Within r²SCAN, rhombohedral Fe$_{2}$RuB$_{3}$ (space group R32) is found to have a density of states within about 0.2 eV of the Fermi level of 0.359 states/eV per atom, a shear modulus (Hill average) of 181.1 GPa, a Young's modulus (Hill average) of 454.2 GPa, an elastic constant C11 of 495.6 GPa, an elastic constant C12 of 182.5 GPa and an elastic constant C13 of 190.7 GPa.
Within rev-vdW-DF2, Sn2HfF8 (space group C2/m) (-1.5% biaxial strain in the (001) plane) is found to have an energy relative to the unstrained cell of 1.574 meV/atom and a mean in-plane stress, positive in tension of -0.818 GPa.
Sc8Fe3RuPd4 (space group I4/mmm) (at 9 GPa) was studied in PET-MAD-S 1.6 (machine-learned potential), where its volume equals 15.4 Å³/atom.
Within EAM (force field), rhombohedral Ag$_{5}$PdAl$_{9}$ (space group R3) is found to have a volume of 19.0 Å³/atom.
monoclinic Pt$_{3}$Ni$_{4}$ (space group C2/m) was studied in r²SCAN, where its volume equals 12.8 Å³/atom.
C9H6CrO3 (space group P21/m) (at 1 GPa) was studied in LDA, where its mean electron effective mass equals 2.75 m_e.
Within GW (G0W0@HSE06), rhombohedral ordered MgGeS$_{1.5}$Se$_{0.5}$ (space group R$\bar{3}$m) is found to have a computed smallest direct gap of 1.328 eV.
trigonal InTe$_{2}$ (space group P$\bar{3}$m1) ((10$\bar{1}$0) in-plane biaxial strain of +1%, no out-of-plane cell relaxation) was studied in HSEsol, where its density of states within about 0.2 eV of the Fermi level equals 0.519 states/eV per atom and its mean Fermi velocity equals 8.012 10⁵ m/s.
Si7Ge2Sn5 (space group R3m) (at 2 GPa) was studied in GW (G0W0@r²SCAN), where its computed band gap equals 0.60 eV.
tetragonal NdGa$_{2}$Sb (space group P4/mmm) was studied in SevenNet-l3i5 (machine-learned potential), where its shear modulus (Hill average) equals 16.67 GPa, its Young's modulus (Hill average) equals 45.34 GPa, its elastic constant C11 equals 73.45 GPa, its elastic constant C12 equals 50.73 GPa, its elastic constant C13 equals 43.53 GPa and its elastic constant C33 equals 66.42 GPa.
Sr3Mn2FeO9 (space group P3m1) was studied in MACE-MPA-0 (machine-learned potential) (remark: without LO-TO splitting), where its highest zone-center phonon frequency equals 521 cm-1.
Within PBEsol, tetragonal CaMgNiGa$_{2}$ (space group P4/mmm) is found to have a density of states within about 0.2 eV of the Fermi level of 0.505 states/eV per atom.
Within SOGGA, hexagonal Ru$_{7}$Co$_{3}$ (space group P$\bar{6}$m2) is found to have a density of states within about 0.2 eV of the Fermi level of 0.956 states/eV per atom, a spin polarisation near the Fermi level of -6.36 % and a largest spin moment on one atom of 1.189 μB.
Within PET-OMat-S (machine-learned potential), orthorhombic NiPd$_{4}$In (space group Cmmm) is found to have a volume of 15.3 Å³/atom.
Nb3MoSi2 (space group Fmm2) was studied in LDA, where its density of states within about 0.2 eV of the Fermi level equals 0.869 states/eV per atom.
Within PBEsol, L12 Pt3Ag (space group Pm-3m) (+1% uniaxial strain along [110]) is found to have a computed band gap of 0.00 eV.
Within PET-MAD-S 1.6 (machine-learned potential), triclinic MgGaBSe$_{2}$STe (space group P1) (remark: without LO-TO splitting) is found to have a highest zone-center phonon frequency of 613 cm-1.
Sc4H11F (space group Cm) was studied in PET-MAD-S 1.6 (machine-learned potential), where its shear modulus (Hill average) equals 54.13 GPa, its Young's modulus (Hill average) equals 133.8 GPa, its Poisson's ratio (Hill average) equals 0.236, its longitudinal speed of sound in a polycrystal equals 7.520 km/s, its transverse speed of sound in a polycrystal equals 4.421 km/s and its elastic Debye temperature equals 733.5 K.
Within PBEsol, rock-salt KBr (space group Fm-3m) (-1.5% uniaxial strain along [111]) is found to have a volume of 35.1 Å³/atom. In the lab, unstrained KBr (Fm-3m) shows a volume of 35.94 Å³/atom (diffraction).
orthorhombic ordered Hf$_{0.5}$Ti$_{1.5}$CN (space group Pmmm) ((001) in-plane biaxial strain of -1%) was studied in GFN1-xTB (tight binding), where its volume equals 9.9 Å³/atom.
Within PBEsol, orthorhombic ordered AuIn$_{0.25}$Ga$_{0.25}$Al$_{0.5}$S$_{2}$ (space group Amm2) is found to have a volume of 21.3 Å³/atom.
tetragonal CaY$_{2}$Pt$_{3}$ (space group P4/mmm) (at the lattice parameters of CaSc$_{2}$Pt$_{3}$) was studied in r²SCAN, where its density of states within about 0.2 eV of the Fermi level equals 0.411 states/eV per atom.
Within GFN1-xTB (tight binding), Pt8Al (space group I4/mmm) is found to have an elastic constant C44 of 30.51 GPa, a Poisson's ratio (Hill average) of 0.419, a longitudinal speed of sound in a polycrystal of 3.540 km/s, a transverse speed of sound in a polycrystal of 1.320 km/s and an elastic Debye temperature of 175.2 K.
trigonal ordered Bi$_{2}$Se$_{0.5}$S$_{0.5}$ (space group P$\bar{3}$m1) was studied in optPBE-vdW, where its density of states within about 0.4 eV of the Fermi level equals 0.506 states/eV per atom.